DFT results

As measured, AlN (P63mc) has a band gap of 6.1 eV. We ran hybrid DFT (HSE06) on wurtzite AlN [P6_3mc] and found that its calculated smallest valence-to-conduction band gap at the same k-point is 5.731 eV.
In the lab, KNbO3 (R3m) shows a highest zone-centre phonon of 600 cm⁻¹ (A1(TO) frequency). When rhombohedral KNbO3 [R3m] is calculated with DFT-LDA (remark: without LO-TO splitting), the ω_max(Γ) is 561 cm^-1.
When Au3Sb [Pmmn] is calculated with DFT (PBEsol), the E_form is 0.0 eV atom⁻¹.
We ran PET-OMAD-S (machine-learned potential) on Bi2Sb2P3Br3 [Cm] and found that its E_form is 0.0 eV atom⁻¹.
When Hf2SrBaO6 [P4/mmm] (-2% biaxial strain in the (001) plane) is calculated with DFT (PBE), the me* is 0.48 mₑ.
We ran DFT (PBE) on NbTi2Hf2N5 [R3m] (+1% biaxial strain in the (0001) plane, other dimensions held) and found that its electronic DOS in a window of about ±0.2 eV centered on the Fermi energy is 0.380 states/eV per atom, its strain energy is 3.901 meV atom⁻¹ and its mean in-plane normal stress in the tension-positive convention is 5.933 GPa.
We ran DFT (PBEsol) on GePb5C5Sn [Cm] (+2% biaxial strain in the (001) plane) and found that its atomic volume is 20 Å³ per atom.
When MoWTeSe3 [P1] (+2% uniaxial strain along [001]) is calculated with r2SCAN+rVV10, the unit-cell edge length a is 3.347 angstrom, the length of lattice vector b is 5.929 angstrom, the lattice parameter c is 13.85 angstrom, the density ρ is 8.024 g/cm^3, the mean distance to the closest neighbouring atom is 2.564 angstrom and the minimum distance from Se to its nearest neighbors is 2.533 angstrom.